Calculated properties

| Compound | Symmetry | Case | Functional | Remark | Result | experiment |
|---|---|---|---|---|---|---|
| hexagonal InV4C2As | P-6m2 | - | PET-OMat-S (machine-learned potential) | - | lowest optical phonon at the zone centre (negative if imaginary) 80.82 cm⁻¹ | - |
| orthorhombic Pt3Ta | Pmmn | - | GGA-PBEsol | - | volume 15.4 Å³ per atom | volume 15.39 Å³/atom (diffraction) |
| hexagonal Ir6WTa | P-6m2 | +1% (0001) biaxial strain | r²SCAN | - | strain normal to the (0001) plane -0.585 % | - |
| orthorhombic NbMoS4 | Pmmn | - | HSE06+D3(BJ) | - | formation energy -1.16 eV per atom | - |
| orthorhombic Cd6SSe2Te3 | Pmm2 | - | GGA-PBEsol | - | volume 30.4 Å³ per atom | - |
| rhombohedral Cu4Pt3 | R3m | - | PET-OMat-S (machine-learned potential) | - | shear modulus (Hill average) 69.11 GPa; Young's modulus (Hill average) 184.1 GPa; elastic constant C11 319.8 GPa; elastic constant C12 128.1 GPa; elastic constant C13 120.1 GPa; elastic constant C33 270.5 GPa | - |
| triclinic SnAgCl3 | P1 | - | GGA-PBEsol | - | volume 30.2 Å³ per atom | - |
| trigonal In2CuAg2Pd | P3m1 | with the lattice vectors of NiAg2CuIn2 | r²SCAN | - | mean distance to the nearest neighbour 2.740 Å; mean distance from the Pd site to its 14 nearest neighbours 2.953 Å | - |
| tetragonal BiBa4Te2Br | I4/mmm | - | HSE | - | volume 43.5 Å³ per atom | - |
| trigonal In2Au2Sb | P3m1 | - | BEEF-vdW | - | volume 26.4 Å³ per atom | - |
| hexagonal InAg | P6/mmm | - | WC | doubtful: it includes the strain energy of another functional's geometry | formation energy 0.00 eV per atom | - |
| monoclinic La4PTe2S | P2/m | - | GGA-PBEsol | - | lowest optical phonon at the zone centre (negative if imaginary) 67.33 cm⁻¹ | - |
| tetragonal CuRu9Fe2 | P4/mmm | -0.75% (001) biaxial strain | GGA-PBEsol | - | strain normal to the (001) plane 0.755 % | - |
| perovskite bismuth indate | Pna21 | +1.6% strain along [010], no Poisson relaxation | HSE | - | calculated smallest direct gap 4.264 eV | - |
| trigonal SnHfS2Te2 | P-3m1 | +2% (0001) biaxial strain | HSE06+D3(BJ) | - | density of states within about 0.2 eV of the Fermi level 0.118 states/eV per atom | - |
| cubic GaCo6MgC2 | Fm-3m | +3% strain along [111], no Poisson relaxation | BEEF-vdW | - | net magnetic moment 0.12 μB per atom | - |
| Sc4Ni3In | R-3m | on the lattice of Sc4Pd3In | PBEsol+DMFT | - | largest lasting moment of a d shell in the paramagnet 0.111 μB; largest instantaneous moment of a d shell 1.025 μB; mass enhancement of the quasiparticles 1.212 | - |
| cubic InAt | Fm-3m | - | r²SCAN | - | volume 44.2 Å³ per atom | - |
| IrPtGe2Si2 | R-3m | - | r²SCAN | - | density of states within about 0.2 eV of the Fermi level 0.199 states/eV per atom | - |
| tetragonal CdSiP2 (cadmium silicon phosphide) | I-42d | biaxially strained by +1.5% in the (001) plane, cell otherwise fixed | OFR2 | - | hole mass (harmonic mean over directions) 0.273 m_e; energy relative to the unstrained cell 4.676 meV/atom; mean in-plane stress, positive in tension 2.585 GPa | unstrained CdSiP2 (chalcopyrite, I-42d): hole mass 0.7 m_e |
| orthorhombic W3VS4Se4 | Imm2 | - | GFN1-xTB (tight binding) | - | volume 17.1 Å³ per atom | - |
| monoclinic Sn2PdBa | C2/c | - | PET-MAD-S 1.6 (machine-learned potential) | - | formation energy -0.70 eV per atom | - |
| AuInGeSe4 | I-4 | - | PET-OMat-S (machine-learned potential) | - | elastic constant C44 22.07 GPa; Poisson's ratio (Hill average) 0.231; longitudinal speed of sound in a polycrystal 2.973 km/s; transverse speed of sound in a polycrystal 1.758 km/s; elastic Debye temperature 192.7 K | - |
| rhombohedral Nb4Zr3N7 | R-3m | external pressure of 6 GPa | r²SCAN | - | lattice constant a 3.162 Å; lattice constant c 53.67 Å; density 7.970 g/cm³; mean distance to the nearest neighbour 2.220 Å; mean distance from the Zr site to its 6 nearest neighbours 2.260 Å | - |